trigonal kalsilite (KAlSiO4); DD-RSH-CAM; calculated VBM–CBM gap: 9.34 eV
rhombohedral Bi3SbTe6 [R-3m, #166]; HSE06; calculated VBM–CBM gap: 0.71 eV
monoclinic Ba2CuAlF9 [P21, #4]; r²SCAN+U; calculated VBM–CBM gap: 2.58 eV
hexagonal MgTa2N3 [P63/mcm, #193], start: HSE06; GW (G0W0@HSE06); calculated VBM–CBM gap: 0.17 eV
trigonal ordered Sc0.5Ga0.5N [P3m1, #156]; r2SCAN; calculated VBM–CBM gap: 2.99 eV
orthorhombic LiLa3Ge3 [Cmcm, #63]; r2SCAN; calculated VBM–CBM gap: 0.00 eV
Zr2Ti3Ge5O15 [Pmm2]; HSE06; calculated VBM–CBM gap: 1.97 eV
Ag2WO4 [P-1]; DD-r²SCANH with spin-orbit coupling; calculated VBM–CBM gap: 3.54 eV [experimental value: Ag2WO4 (Fd-3m): band gap = 3.21 eV (powder, diffuse reflectance)]
hexagonal Gd6MnPo2 [P-62m, #189]; r2SCAN; calculated VBM–CBM gap: 0.00 eV
rhombohedral Ba4Nb2WO12 [R3m, #160], start: r²SCAN; GW (G0W0@r²SCAN); calculated VBM–CBM gap: 4.55 eV
trigonal HgBiP [P3m1, #156]; r²SCAN+rVV10; calculated VBM–CBM gap: 0.00 eV
BiSbSe3 [R3m]; HSE06+D3; calculated VBM–CBM gap: 0.30 eV
trigonal Ir2Cu [P-3m1, #164]; r2SCAN; calculated VBM–CBM gap: 0.00 eV
rhombohedral Sr24PaV15O64 [R3m, #160]; r2SCAN; calculated VBM–CBM gap: 2.77 eV
hexagonal Ca3GaN3 [P63/m, #176]; evGW0; calculated VBM–CBM gap: 2.05 eV
triclinic K2CoCr4O14·2H2O [P-1, #2]; r²SCAN+rVV10; calculated VBM–CBM gap: 1.17 eV
rhombohedral InB3O6 [R3, #146]; HSE06; calculated VBM–CBM gap: 3.69 eV
orthorhombic diholmium tritelluride [Fddd, #70]; r²SCAN+rVV10 (remark: 4f levels left out); calculated VBM–CBM gap: 0.81 eV
TlTiWO5F [Ima2]; HSEsol; calculated VBM–CBM gap: 4.32 eV
orthorhombic In3PTe3 [Pmn21, #31]; HSE06; calculated VBM–CBM gap: 0.58 eV
monoclinic CaEr2Te4 [P2/m, #10]; HSE06 (remark: 4f levels left out); calculated VBM–CBM gap: 1.20 eV
rhombohedral tetratin triphosphide [R-3m, #166]; PBEsol; calculated VBM–CBM gap: 0.00 eV
monoclinic IrSbSe4 [P21/m, #11]; r²SCAN+rVV10; calculated VBM–CBM gap: 0.00 eV
trigonal RbK2ScV2O8 [P-3m1, #164]; HSE06; calculated VBM–CBM gap: 4.72 eV